{"formula": "Hf₅Ge₄", "sg": "P6₃/mcm", "xc": "N12", "density of states within about 0.4 eV of the Fermi level [states/eV per atom]": 0.455}
{"formula": "NpPd₅Al₂", "sg": "I4/mmm", "xc": "r2SCAN", "remark": "not the ground state", "density of states within about 0.4 eV of the Fermi level [states/eV per atom]": 0.582, "spin polarisation near the Fermi level [%]": 58.62, "largest spin moment on one atom [μB]": 3.609}
{"formula": "La₃Al₄Si₆", "sg": "P3̄m1", "xc": "HSEsol", "density of states within about 0.4 eV of the Fermi level [states/eV per atom]": 0.284}
{"formula": "ordered NbWS₂.₅Te₁.₅", "sg": "P3m1", "xc": "LDA", "density of states within about 0.4 eV of the Fermi level [states/eV per atom]": 0.492}
{"formula": "Pt₂Te₃", "sg": "C2/m", "xc": "TM", "density of states within about 0.4 eV of the Fermi level [states/eV per atom]": 0.341}
{"formula": "Ti₂NAs", "sg": "R3m", "case": "neutral titanium monovacancy (site 1 of 2), periodic cell with 28 atoms", "xc": "SG4", "density of states within about 0.4 eV of the Fermi level [states/eV per atom]": 0.469}
{"formula": "Ni₂AlP", "sg": "P2₁/c", "xc": "HSE06", "density of states within about 0.4 eV of the Fermi level [states/eV per atom]": 0.216}
{"formula": "LaCuO₃", "sg": "R3̄c", "case": "mercury at the copper position, 1/8 substitution", "xc": "r2SCAN", "density of states within about 0.4 eV of the Fermi level [states/eV per atom]": 0.249}
{"formula": "Zr₅Ga₂C₃", "sg": "C2/m", "case": "germanium at the gallium position, 1/6 substitution", "xc": "PBEsol", "remark": "doubtful: it relaxed to a cell whose proportions differ from the given one's by over 8%", "density of states within about 0.4 eV of the Fermi level [states/eV per atom]": 0.315}
{"formula": "MgIn₅Se₈", "sg": "I4̄m2", "case": "neutral indium monovacancy (4-fold site), periodic cell with 28 atoms", "xc": "OFR2", "density of states within about 0.4 eV of the Fermi level [states/eV per atom]": 0.563}
{"formula": "SrPd₂Zn", "sg": "C2/m", "case": "neutral zinc interstitial, periodic cell with 36 atoms", "xc": "BEEF-vdW", "density of states within about 0.4 eV of the Fermi level [states/eV per atom]": 0.339}
{"formula": "Mg2ScWO6", "sg": "R3", "xc": "HSE06", "remark": "doubtful: the cells may be in different spin or electronic states, so their differences needn't come from the stated change", "density of states within about 0.4 eV of the Fermi level [states/eV per atom]": 0.427}
{"formula": "Sr₂Pt₄CuAl₃", "sg": "P4̄m2", "case": "gallium at the aluminum position (4-fold site), 1/12 substitution", "xc": "HSE06", "density of states within about 0.4 eV of the Fermi level [states/eV per atom]": 0.377}
{"formula": "RbIn₄", "sg": "I4/mmm", "case": "neutral indium-on-rubidium antisite, periodic cell with 25 atoms", "xc": "HSE06", "density of states within about 0.4 eV of the Fermi level [states/eV per atom]": 0.316}
{"formula": "TaWMo₂Se₈", "sg": "P6̄m2", "case": "chromium at the molybdenum position, 1/6 substitution", "xc": "LAK", "density of states within about 0.4 eV of the Fermi level [states/eV per atom]": 0.199}
{"formula": "Heusler FeCo₂Ge", "sg": "Fm3̄m", "case": "magnesium at the iron position, 1/8 substitution", "xc": "PBEsol", "density of states within about 0.4 eV of the Fermi level [states/eV per atom]": 0.952, "spin polarisation near the Fermi level [%]": -59.70, "net spin moment of the cell [μB]": 39.96, "largest spin moment on one atom [μB]": 2.865}
{"formula": "MgAgZn₂Se₄", "sg": "I4̄2m", "xc": "r2SCAN+SOC", "density of states within about 0.4 eV of the Fermi level [states/eV per atom]": 0.500}
{"formula": "PuSb (plutonium monoantimonide)", "sg": "Fm3̄m", "experimental value": "ordered moment 0.75 μB (for Pu, at a low temperature, by neutron diffraction, on a single crystal)", "xc": "PBEsol", "density of states within about 0.4 eV of the Fermi level [states/eV per atom]": 3.581, "spin polarisation near the Fermi level [%]": 94.39, "largest spin moment on one atom [μB]": 4.844}
{"formula": "Sc3Ir2Ni", "sg": "P-3m1", "case": "Ru substituting for Ir (site 2 of 3), 1 in 12", "xc": "PBEsol", "density of states within about 0.4 eV of the Fermi level [states/eV per atom]": 0.469}
{"formula": "Zr₄Co₇Ge₆", "sg": "Im3̄m", "case": "iron at the cobalt position (6-fold site), 1/14 substitution", "xc": "PBEsol", "density of states within about 0.4 eV of the Fermi level [states/eV per atom]": 0.515}
{"formula": "Ta2AlC MAX phase", "sg": "P63/mmc", "case": "Li substituting for Ta, 1 in 16", "xc": "HSE06", "density of states within about 0.4 eV of the Fermi level [states/eV per atom]": 0.241}
{"formula": "ZrIrCo4", "sg": "F-43m", "xc": "r2SCAN", "density of states within about 0.4 eV of the Fermi level [states/eV per atom]": 0.989, "spin polarisation near the Fermi level [%]": -54.30, "largest spin moment on one atom [μB]": 1.869}
{"formula": "Yb₂O₂S (ytterbium oxysulfide)", "sg": "P3̄m1", "case": "neutral oxygen monovacancy, periodic cell with 30 atoms", "xc": "PBEsol", "density of states within about 0.4 eV of the Fermi level [states/eV per atom]": 4.724}
{"formula": "Mg₃Y₃Ir₂Zn", "sg": "P31m", "xc": "optB88-vdW", "density of states within about 0.4 eV of the Fermi level [states/eV per atom]": 0.643}
{"formula": "Fe5GaAl2", "sg": "I4/mmm", "xc": "HSE06", "density of states within about 0.4 eV of the Fermi level [states/eV per atom]": 0.349, "spin polarisation near the Fermi level [%]": -33.48, "largest spin moment on one atom [μB]": 2.784}
{"formula": "Mn4Pd5Ag", "sg": "P4/mmm", "xc": "r2SCAN-L", "remark": "not the ground state", "density of states within about 0.4 eV of the Fermi level [states/eV per atom]": 0.387, "spin polarisation near the Fermi level [%]": -30.96, "largest spin moment on one atom [μB]": 4.068}
{"formula": "CaNb₆Sn₆", "sg": "P6/mmm", "case": "aluminum at the tin position (site 2 of 3), 1/18 substitution", "xc": "r2SCAN", "density of states within about 0.4 eV of the Fermi level [states/eV per atom]": 0.500}
{"formula": "BaAgGaGe₂", "sg": "I4̄m2", "case": "zinc at the gallium position, 1/5 substitution", "xc": "PBEsol", "density of states within about 0.4 eV of the Fermi level [states/eV per atom]": 0.278}
{"formula": "Y₃Au₂Al₃", "sg": "P6̄2m", "xc": "HSE06", "density of states within about 0.4 eV of the Fermi level [states/eV per atom]": 0.473}
{"formula": "RhNi₇", "sg": "Fm3̄m", "case": "palladium at the nickel position (next to 10 Ni and 2 Rh), 1/28 substitution", "xc": "HSE06", "remark": "doubtful: the cells may be in different spin or electronic states, so their differences needn't come from the stated change", "density of states within about 0.4 eV of the Fermi level [states/eV per atom]": 0.335, "spin polarisation near the Fermi level [%]": -31.03, "net spin moment of the cell [μB]": 28.33, "largest spin moment on one atom [μB]": 1.141}
{"formula": "HfSnSe2Te2", "sg": "P3m1", "xc": "r2SCAN+D3(BJ)", "density of states within about 0.4 eV of the Fermi level [states/eV per atom]": 0.166}
{"formula": "LaRh₂NiGa₄", "sg": "R3̄m", "case": "neutral lanthanum monovacancy, periodic cell with 32 atoms", "xc": "r2SCAN", "density of states within about 0.4 eV of the Fermi level [states/eV per atom]": 0.443}